Simulation summary

SnGeSi₂O₈ (#35) (under biaxial strain of -3% in the (001) plane, other dimensions fixed) was studied in PBE, where its direction-averaged hole mass m_h (harmonic mean) equals 1.412 m₀, its strain energy per atom equals 26.06 meV/atom and its mean biaxial stress (tension positive) equals -15.88 GPa.
Within PBE+D3(BJ), PNbS₄ (#8) is found to have an average electron effective mass of 0.24 m₀.
Cd₂HgTe₃ (#20) was studied in PBE, where its energy difference ΔE with respect to the I4̄m2 ordered configuration equals 0.463 meV/atom.
Within PBEsol, Al4PAs2Sb (Pmm2) is found to have a direction-averaged hole mass m_h (harmonic mean) of 0.345 m₀, an arithmetic mean of the Voigt and Reuss shear moduli of 37.62 GPa, an E_Hill of 95.64 GPa, a Poisson's ratio (Hill) of 0.271 and an empirical Vickers hardness estimate of 5.680 GPa.
K4HgP2 (R-3m) was studied in PBEsol (remark: doubtful), where its unit cell dimension c equals 26.89 Å. Experimentally, it has a = 5.671, c = 26.977 Å (diffraction).
IrSi (Pm-3m) was studied in SevenNet-0 (machine-learned potential), where its cell volume per atom equals 13.4 Å^3/atom. In the lab, IrSi (Pnma) shows a volume of 13.99 Å³/atom (diffraction).
Within PBEsol, CoTiF6 (Fm-3m) (remark: not the ground state) is found to have a unit-cell parameter a of 7.713 Å, a crystal density of 3.196 g/cm3 and a nearest-neighbor distance averaged over all atoms of 1.887 Å.
Within PBE, FeCoPdNi (#47) is found to have a magnetization M of 1.42 Bohr magnetons per atom. In the lab, Fe0.25Co0.25Ni0.25Pd0.25 (alloy, Fm-3m) shows a saturation moment per atom of 1.458 μB (50 K, isothermal magnetization curve).
Within PBE, a sheet of CoNbS4 (+0.5% uniaxial strain along a shortest lattice vector) is found to have an in-plane strain perpendicular to the loading direction of -0.094 %.
ordered Nb₀.₂₅Ta₀.₇₅ (#123) (at the lattice parameters of NbMo₃) was studied in PBEsol, where its density of electronic states g(E) within roughly 0.2 eV on either side of the Fermi level equals 1.177 states/eV per atom and its average v_F equals 5.921 10⁵ m/s.
Within PBEsol, ordered Sc₀.₂₅In₀.₇₅N (#221) is found to have a crystal density of 7.532 g/cm3, a nearest-neighbor distance averaged over all atoms of 2.307 Å, a unit-cell parameter a of 4.614 Å and a ⟨d⟩ from the In site to its 6 NNs of 2.307 Å.
Within PBE+U, V2Mn5SbO12 (C2/m) is found to have a magnetization M of 1.20 Bohr magnetons per atom.
tungsten mononitride (#186) (under biaxial strain of +3% in the (0001) plane) was studied in r2SCAN, where its density of electronic states g(E) within roughly 0.2 eV on either side of the Fermi level equals 0.732 states/eV per atom, its average v_F equals 3.610 10⁵ m/s, its strain energy per atom equals 27.57 meV/atom and its mean biaxial stress (tension positive) equals 11.77 GPa.
Within SevenNet-l3i5+D3(BJ) (machine-learned potential), TaSbO₅ (#10) is found to have an arithmetic mean of the Voigt and Reuss shear moduli of 64.77 GPa and an E_Hill of 170.7 GPa.
Co₆FeNi₇ (#123) was studied in PBE, where its cell volume per atom equals 11.2 Å^3/atom.
Within MS2, PbMg₅S₃Se₃ (#8) (pressure: 2 GPa) is found to have a cell volume per atom of 25.0 Å^3/atom.
Within PBEsol, Ca2Cd6SiGe (P4mm) (-1.6% uniaxial strain along [001]) (remark: doubtful) is found to have a density of electronic states g(E) within roughly 0.2 eV on either side of the Fermi level of 0.334 states/eV per atom and a strain energy per atom of 1.116 meV/atom.
Within vdW-DF2, MgZn₂O₃ (#44) is found to have a cell volume per atom of 12.9 Å^3/atom.
Within GFN1-xTB (tight binding), SnGeSi4 (Imm2) (-2.25% biaxial strain in the (001) plane) is found to have a cell volume per atom of 23.4 Å^3/atom.
Within PBEsol, ScBi₂AlO₆ (#146) (remark: doubtful) is found to have a direction-averaged hole mass m_h (harmonic mean) of 1.882 m₀.
CrTaNb4N6 (P3m1) (on the lattice of TiTaNb4N6) was studied in PBEsol, where its density of electronic states g(E) within roughly 0.4 eV on either side of the Fermi level equals 0.298 states/eV per atom, its spin polarization P close to the Fermi level equals 31.77 % and its maximum local spin moment equals 0.606 Bohr magnetons.
VPtS₂Se₂ (#156) (at the lattice parameters of SnPtS₂Se₂) was studied in PBE, where its density of electronic states g(E) within roughly 0.4 eV on either side of the Fermi level equals 0.550 states/eV per atom, its spin polarization P close to the Fermi level equals 75.82 % and its maximum local spin moment equals 1.402 Bohr magnetons.
Mo₂PtAg (#25) (uniaxial [001] strain of +2%, laterally clamped) was studied in PBE, where its nearest-neighbor distance averaged over all atoms equals 2.745 Å, its shortest Pt nearest-neighbour distance equals 2.745 Å and its first-shell Pt bond distance (max.) equals 2.989 Å.
Within PBEsol, ZrSiC2 (P63mc) is found to have a direction-averaged hole mass m_h (harmonic mean) of 0.202 m₀.